Computed values

At the vdW-DF2 level, CrCl2 [Pnnm] shows a Cr spin magnetic moment ms of 3.38 μB. Experiment gives it an ordered moment of 3.86 μB (distorted rutile, for Cr).
According to r2SCANh, AlB2-type CrB2 [P6/mmm] has a Cr spin magnetic moment ms of 2.29 μB. When CrB2 (P6/mmm) is measured, the ordered moment is 0.5 μB (for Cr, in a cycloidal order, by neutron scattering, on a very thin sample).